DFT results

r2SCAN gives Al4P3As [Pm] an energy of formation of -0.71 eV/atom.

LDA predicts that MgTiB4(11-20) surface [P6/mmm, No. 191] (9.0 Å film) has a mean distance to the nearest neighbour of 1.908 Å, a distance between the film's outermost nuclei of 7.933 Å and a shortest distance between two atoms of 1.587 Å.

rev-vdW-DF2 gives an atomically thin sheet of 2H-MoTe2 (1 layer) an electron affinity of 4.00 eV. In the lab, MoTe2 (P63/mmc) shows an electron affinity of 4.14 eV (film, 5.6 nm, UPS valence edge combined with the Tauc gap).

MACE-MPA-0 (machine-learned potential) gives Pb4SnTeS4 [Cm, No. 8] a highest zone-centre vibration of the computed cell of 212.0 cm⁻¹ and an energy of mixing from Pb4SnTe5 and Pb4SnS5 in the C2/m structure of 15.44 meV/atom.

LDA predicts that SiC(10-10) surface [P6_3/mmc, No. 194] (7.4 Å film) has a work function of 6.15 eV. In experiments on SiC (phase not stated), the work function is 3.5 eV (apparent (Richardson) work function, thermionic emission).

HSE06@PBE predicts that K2ClBr(11-20) surface [R-3m, No. 166] (9.0 Å film) has a computed band gap of 5.22 eV.

PBEsol predicts that a neutral cobalt vacancy (next to 6 Co, 3 Ge and 4 Si) in Co2GeSi [P2_1, No. 4] (32-atom cell) has a mean outward shift of the defect site's first shell of neighbours of -0.032 Å and a largest shift of a host atom of 0.097 Å.

PBE+D3 predicts that In4Ga2Al2Sb3As5 [Amm2] (remark: doubtful: it includes the strain energy of another functional's geometry) has an energy of mixing from In2GaAlSb4 and In2GaAlAs4 in the Pmm2 structure of 17.81 meV/atom.

PBE gives a lithium atom occupying a zinc lattice site (site 2 of 2) in CdZn2S3 [R3, No. 146] (1 in 8) a lattice constant a of 6.805 Å, a lattice constant c of 19.67 Å, a mean distance from the doped site to its 4 nearest neighbours of 2.398 Å and a change in volume per atom of -0.289 %.

LDA gives Pd5Cu2(100) surface [C2/m, No. 12] (16.4 Å film) a work function of 5.22 eV.

PBE gives the (110) surface of PtSn4 [Ccce] (8.5 Å film) a density of states within about 0.2 eV of the Fermi level of 0.484 states/eV per atom.

HSE06 predicts that HfZrTiGeO8 [P2] (remark: doubtful: it includes the strain energy of another functional's geometry) has an energy of mixing from HfZrTi2O8 and HfZrGe2O8 in the P2 structure of -2.300 meV/atom.

PBE gives neutral antisite zinc on the tellurium sublattice in ZnTe [I-4m2, No. 119] (under +1.2% of biaxial strain in the (001) plane, 32-atom cell) a net spin moment of the cell of 1.946 μB and a largest spin moment on one atom of 0.180 μB.

HSE06 predicts that Hf2PbSi(100) surface [Pmn2_1, No. 31] (5.9 Å film) has a work function of 4.13 eV.

r2SCAN+D4 predicts that Ga2TeSe [R3m, No. 160] has a computed band gap of 0.64 eV. In the lab, GaTe0.5Se0.5 (alloy, monoclinic, C2/m) shows a band gap of 1.8 eV (nanostructure, photoluminescence).

MACE-MPA-0 (machine-learned potential) predicts that ScIn2AlO6 [Cm, No. 8] has a highest zone-centre vibration of the computed cell of 672.5 cm⁻¹.